Calculated properties

compound & symmetry & case & functional & calculated band gap [eV] & experimental value \\
\hline
CoPtCu$_6$ & P$\bar{6}$m2 & - & PBEsol & 0.00 & - \\
SnSi3CGe3 & Cm & +3% biaxial strain in the (001) plane, other dimensions held & B3PW91 & 0.93 & - \\
VGe$_2$Sb & P3m1 & at 6 GPa & rev-vdW-DF2 & 0.00 & - \\
SiZrO$_4$ & P2$_1$/c & at 3 GPa & PBEsol & 2.64 & SiZrO4 (body-centred tetragonal, I41/amd) at ambient pressure: band gap 6.5 eV (approximate experimental value) \\
MgZnSe2 & P3m1 & +2.25% uniaxial strain along [0001], other dimensions held & PBEsol & 1.47 & - \\
Al$_2$O$_3$ & R3m & +0.8% strain applied along the [0001] axis & HSE06@PBE & 5.73 & unstrained Al2O3 (phase not stated): band gap 9.0 eV (approximate) \\
ZnTe & - & - & HSE06@PBE & 1.90 & band gap 2.3 eV (zincblende) \\
MgCd$_2$ZnTe$_4$ & Pm & at 1.5 GPa & PBE0@PBE & 2.58 & - \\
SiC & Amm2 & (001)-plane biaxial strain: +3% & GW (G0W0 from PBE) & 0.92 & unstrained SiC (2H, P63mc): band gap 3.3 eV (indirect) \\
Ge$_5$S$_4$Se$_6$ & P$\bar{3}$m1 & (0001)-plane biaxial strain: +1.2% & r2SCAN & 0.00 & - \\
B$_{2}$MnMo & No. 119 & on the lattice of WMoB2 & r2SCAN & 0.00 & - \\
Pb$_2$SSe & R$\bar{3}$m & - & PBEsol & 0.18 & PbS0.5Se0.5 (alloy, Fm-3m): band gap 0.33 eV (300 K) \\
IrRhCo2 & R-3m & +0.75% shear strain between [0001] and [1-100] & PBE & 0.00 & - \\
Pt$_3$NiV$_2$Si$_2$ & Pm & - & PBEsol & 0.00 & - \\
CsCl-type CaCd & - & at the lattice parameters of CaIn & LDA & 0.00 & - \\
alpha-BeBr$_2$ & - & - & PBE+D3(BJ) & 5.34 & - \\